Simulation summary

Q: What does PBE+D3 give for spinel tin(IV) nitride [Fd-3m]?
A: The volume is 13 Å³ per atom.

Q: What does B3LYP give for ZrSiS [P4/nmm]?
A: The formation energy is -1.2 eV per atom.

Q: What does revPBE give for Th3P4-type La₃Se₄?
A: The formation energy is -1.9 eV per atom.
Measurements on it find a formation enthalpy of -1340 kJ/mol, or -1.984 eV/atom (298 K).

Task: estimate the PBE+U result for dysprosium ferrite orthoferrite (remark: 4f moments left out).
Answer: spin moment of Fe 3.83 μB